First-principles data

According to DFT (LDA), zincblende gallium nitride [F-43m] (uniaxial strain ε = -0.8% along [110]) has a volume of 11.5 Å³ per atom. Experimentally, unstrained GaN (P63mc) has a volume of 11.52 Å³/atom (diffraction).

According to HSE03, Re2Co2Pd2GaAl [P-4m2] has a volume of 13.9 Å³ per atom.

According to hybrid DFT (HSE06), In3TiCu2O6 [C2/m] has a calculated band gap of 0.00 eV.

According to SOGGA11, U2NiAgSn2 [P-6m2] has a calculated band gap of 0.00 eV.

According to PET-MAD-S 1.6+D3(BJ) (machine-learned potential), AuBiTe [C2/c] (+1.6% (001) biaxial strain) (remark: doubtful: it relaxed to a cell whose proportions differ from the given one's by over 8%) has an energy relative to the unstrained cell of 3.221 meV/atom and a mean in-plane stress, positive in tension of 1.114 GPa.

At the PET-MAD-S 1.6 (machine-learned potential) level, Sr2CaTl2As4 [C2/m] shows a shear modulus (Hill average) of 17.77 GPa, a Young's modulus (Hill average) of 46.68 GPa, a Poisson's ratio (Hill average) of 0.313, a longitudinal speed of sound in a polycrystal of 3.259 km/s, a transverse speed of sound in a polycrystal of 1.699 km/s and an elastic Debye temperature of 187.1 K.

According to DFT-PBEsol, CaPb3Ge2O8 [C2] (+1% uniaxial strain along [010]) has a volume of 15.2 Å³ per atom.

According to PBEsol+SOC, ScMn2Al5 [I4/mmm] (+1.6% (001) biaxial strain) has a density of states within about 0.4 eV of the Fermi level of 0.491 states/eV per atom, a largest spin moment on one atom of 2.501 μB and a largest orbital moment on one atom, in size of 0.021 μB.

According to DFT (r2SCAN), NiIr2Ge2 [P4/mbm] (at p = 5 GPa) has a lattice constant a of 7.048 Å, a lattice constant c of 2.827 Å, a density of 13.91 g/cm³, a mean distance to the nearest neighbour of 2.491 Å and a mean distance from the Ir site to its 13 nearest neighbours of 2.754 Å.

According to optB88-vdW, Ir3Ag2Cu2 [I4mm] has a density of states within about 0.2 eV of the Fermi level of 0.767 states/eV per atom.

At the PET-OMat-S (machine-learned potential) level, TaNbAs2 [Imm2] (-2.4% (001) biaxial strain) shows a lowest optical phonon at the zone centre (negative if imaginary) of 131.7 cm⁻¹.

According to DFT (r2SCAN), Ta3Ni4 [I4/mmm] (+0.8% (110) biaxial strain) has a strain normal to the (110) plane of -0.601 %.

At the TASK level, YHfNO2 [I212121] (at 5 GPa) shows an electron effective mass of 0.59 electron masses.

According to rVV10, C3H3BrN2Se3 [P21/m] has a volume of 17.1 Å³ per atom.

At the TASK level, B6NP5 [Pmm2] (-3% (001) biaxial strain) (remark: doubtful) shows an electron effective mass of 0.40 electron masses.

According to hybrid DFT (HSE06), ZrTa2NiSi4 [Pmm2] (at p = 3 GPa) has a volume of 14.9 Å³ per atom.

At the DFT (r2SCAN) level, CoRh2Te2Se2 [Imma] shows a density of 7.865 g/cm³, a mean distance to the nearest neighbour of 2.382 Å, a lattice constant a of 7.349 Å, a lattice constant b of 7.442 Å, a lattice constant c of 10.47 Å and a mean distance from the Te site to its 4 nearest neighbours of 2.572 Å.

According to hybrid DFT (HSE06), KLuTe2 [P63/mmc] has a calculated band gap of 2.09 eV.

According to vdW-DF-cx, a 2D sheet of Ge2SeTe (-0.75% in-plane biaxial strain) (remark: doubtful) has an electron affinity of 3.56 eV.

According to N12-SX, a 2D sheet of HfZrTi2Se8 (uniaxial ΔL/L0 = -0.5% along the in-plane direction orthogonal to a shortest lattice vector) has an electron affinity of 5.03 eV.

At the SCAN level, Au5SnSb [P4/mmm] shows a calculated band gap of 0.00 eV.

According to DFT (r2SCAN), IrGe [P21/c] has a density of states within about 0.2 eV of the Fermi level of 0.121 states/eV per atom.

At the GW (G₀W₀@HSE06) level, Ga2Se2Te [I41md] (-1.5% biaxial strain in the (001) plane) shows a calculated smallest direct gap of 3.134 eV.

According to DFT (r2SCAN), Ni9AlSn2 [P4/mmm] (using the Pt9AlSn2 cell parameters) has a magnetic moment of 0.34 μB per atom.

At the HSE03 level, Li2SrSe2 [P-3m1] shows a calculated band gap of 3.61 eV.

According to DFT-PBEsol, L12 HfPt3 [Pm-3m] has a density of states within about 0.2 eV of the Fermi level of 0.065 states/eV per atom, a shear modulus (Hill average) of 125.7 GPa, a Young's modulus (Hill average) of 324.4 GPa, an elastic constant C11 of 393.5 GPa, an elastic constant C12 of 191.0 GPa and an elastic constant C44 of 145.2 GPa.

At the WC level, ruthenium(IV) oxide (RuO2) [P42/mnm] (-0.5% (110) biaxial strain) shows a density of states within about 0.2 eV of the Fermi level of 0.585 states/eV per atom.

At the optB88-vdW level, Re2MoTe6 [C2/m] (at 6 GPa) shows a density of states within about 0.2 eV of the Fermi level of 0.501 states/eV per atom.

At the rVV10 level, VPd3 [P63/mmc] (+1.5% biaxial strain in the (0001) plane, other dimensions held) shows a density of states within about 0.2 eV of the Fermi level of 0.857 states/eV per atom, a spin polarisation near the Fermi level of 68.49 %, a largest spin moment on one atom of 1.128 μB, a magnetocrystalline anisotropy (positive for an easy axis) of -0.094 meV/atom, a magnetocrystalline anisotropy per volume (positive for an easy axis) of -0.969 MJ/m³ and an orbital moment of the most magnetic element of 0.002 μB.

At the SevenNet-0 (machine-learned potential) level, UCo2Ni2In [Pm] shows a volume of 14.1 Å³ per atom.

According to EAM (force field), Ag8Ni [I4/mmm] has a volume of 16.6 Å³ per atom.

According to DFT (r2SCAN), La2Pd4Pt2Al [C2/m] (uniaxial strain ε = +3.6% along [001]) has a density of states within about 0.2 eV of the Fermi level of 0.364 states/eV per atom, an energy relative to the unstrained cell of 7.628 meV/atom and a uniaxial stress, positive in tension of 3.617 GPa.